Calculated properties

LuTaO4 (P2/c, no. 13) by GGA-PBE => length of lattice vector a 5.006 angstrom, b 5.754 angstrom, c 5.249 angstrom [observed: a = 5.237, b = 5.424, c = 5.058 Å (M'-type fergusonite, P2/a, ceramic, P2/a setting, powder XRD, on the paper's own axes)]
Pt2Ni3 (C2/m, no. 12), iron-on-nickel substitution (FeNi) (site 1 of 2), 1 in every 18 substituted by GGA-PBE => length of lattice vector a 8.269 angstrom, b 3.740 angstrom, c 5.861 angstrom, avg. dopant–NN distance (12 neighbors) 2.634 angstrom, ΔV_atom/V_atom 0.304 %
SrCaH4 (Pmn21), O substituting for H (3-fold site), 6.25% O by GGA-PBE => length of lattice vector a 3.741 angstrom, b 6.066 angstrom, c 7.043 angstrom, avg. dopant–NN distance (3 neighbors) 2.387 angstrom, ΔV_atom/V_atom -1.365 %
SiGe (P1) by GGA-PBE => length of lattice vector a 3.975 angstrom, b 6.865 angstrom, c 10.48 angstrom
PbSnSSe (R3m, no. 160) by GGA-PBE => length of lattice vector a 4.264 angstrom, c 21.33 angstrom
rutile-type RuO2 by r²SCAN => length of lattice vector a 4.479 angstrom, c 3.108 angstrom [observed: a = 4.49, c = 3.11 Å (tetragonal)]
CoPdSi (P-62m, no. 189), arsenic-on-silicon substitution (AsSi) (next to 6 Co and 3 Pd), 1 in every 9 substituted by GGA-PBEsol => length of lattice vector a 5.982 angstrom, c 3.578 angstrom, avg. dopant–NN distance (9 neighbors) 2.390 angstrom, ΔV_atom/V_atom 0.752 %
TaW (Pm, no. 6) by GGA-PBE => length of lattice vector a 3.231 angstrom, b 4.619 angstrom, c 7.034 angstrom, density 17.78 g/cm3, mean nearest-neighbour distance 2.758 angstrom, average nearest-neighbor distance around Ta (CN = 8) 2.819 angstrom
delta′-NbN by GGA-PBEsol => length of lattice vector a 2.959 angstrom, c 5.509 angstrom, density 8.500 g/cm3, mean nearest-neighbour distance 2.194 angstrom, shortest interatomic contact 2.194 angstrom [observed: a = 2.968, c = 5.535 Å (δ (NbN II), hexagonal, X-ray powder diffraction); NbN (NaCl type, Fm-3m): density = 8.4 g/cm³]
Si6GeSn5 (P3m1) by GGA-PBE => length of lattice vector a 4.214 angstrom, c 20.90 angstrom
CaMgGe (F-43m) by GGA-PBE => length of lattice vector a 6.793 angstrom, density 2.903 g/cm3, mean nearest-neighbour distance 2.941 angstrom, shortest interatomic contact 2.941 angstrom
Fe3O4 (I4_1/amd, no. 141), gallium-on-iron substitution (GaFe) (4-fold site), 1 in every 12 substituted by GGA-PBE (remark: not the ground state) => length of lattice vector a 6.015 angstrom, c 8.535 angstrom, avg. dopant–NN distance (4 neighbors) 1.898 angstrom, ΔV_atom/V_atom -0.049 %
MgMnTi2O6 (R3, no. 146), antimony-on-titanium substitution (SbTi) (site 2 of 2), 1 in every 8 substituted by GGA-PBE => length of lattice vector a 5.161 angstrom, c 14.18 angstrom, avg. dopant–NN distance (6 neighbors) 2.033 angstrom, ΔV_atom/V_atom 1.630 %
Ga5AlN4P2 (Cm, no. 8), carbon-on-nitrogen substitution (CN) (site 1 of 4), doped with 25% carbon by GGA-PBE => length of lattice vector a 12.98 angstrom, b 3.282 angstrom, c 8.354 angstrom, avg. dopant–NN distance (4 neighbors) 2.038 angstrom, ΔV_atom/V_atom 0.437 %
Hf2TaNbC4 (P2/m, no. 10), boron-on-carbon substitution (BC) (next to 3 Hf, 1 Nb and 2 Ta), doped with 12.5% boron by GGA-PBEsol => length of lattice vector a 5.548 angstrom, b 3.204 angstrom, c 5.567 angstrom, avg. dopant–NN distance (6 neighbors) 2.283 angstrom, ΔV_atom/V_atom 1.133 %
rock salt AgI, calcium-on-silver substitution (CaAg), 1 in every 16 substituted by LDA => length of lattice vector a 5.935 angstrom, avg. dopant–NN distance (6 neighbors) 3.038 angstrom, ΔV_atom/V_atom 1.471 %
TiSiC2 (P3m1, no. 156) by r²SCAN => length of lattice vector a 3.201 angstrom, c 10.56 angstrom
AlGaP2 (P-4m2) by GGA-PBE => length of lattice vector a 3.897 angstrom, c 5.502 angstrom
TaW2N3 (P-6m2, no. 187) by GGA-PBE => length of lattice vector a 2.903 angstrom, c 8.685 angstrom
Ga3Al2As2Sb3 (R3m) by GGA-PBE => length of lattice vector a 4.259 angstrom, c 52.16 angstrom, density 4.731 g/cm3, mean nearest-neighbour distance 2.575 angstrom, shortest interatomic contact 2.494 angstrom
FeB-type TiSi (Pnma) by GGA-PBEsol => length of lattice vector a 6.456 angstrom, b 3.620 angstrom, c 4.962 angstrom, density 4.350 g/cm3, mean nearest-neighbour distance 2.467 angstrom, shortest interatomic contact 2.390 angstrom [observed: a = 6.55, b = 3.64, c = 4.99 Å (published cell of synthetic TiSi, on the paper's own axes), density = 4.24 g/cm³ (yeite, FeB type, single crystal, calculated from EBSD cell and empirical formula)]
corundum-type In2O3 by GGA-PBEsol => length of lattice vector a 5.517 angstrom, c 14.54 angstrom, density 7.219 g/cm3, mean nearest-neighbour distance 2.132 angstrom, shortest interatomic contact 2.132 angstrom [observed: a = 5.483, c = 14.493 Å (powder XRD), density = 7.311 g/cm³ (hexagonal)]
CoRhAl6 (P-6m2), Sn substituting for Al (next to 3 Rh), 1 in 24 by GGA-PBE => length of lattice vector a 4.262 angstrom, c 7.683 angstrom, avg. dopant–NN distance (3 neighbors) 2.568 angstrom, ΔV_atom/V_atom 1.934 %
Ge2Bi2Te5 (Cm, no. 8) by GGA-PBE => length of lattice vector a 13.94 angstrom, b 6.101 angstrom, c 9.867 angstrom, density 6.508 g/cm3, mean nearest-neighbour distance 2.881 angstrom, average nearest-neighbor distance around Bi (CN = 6) 3.171 angstrom [observed: Ge2Bi2Te5 (trigonal, P-3m1): density = 7.28 g/cm³ (87 K, calculated from lattice parameters)]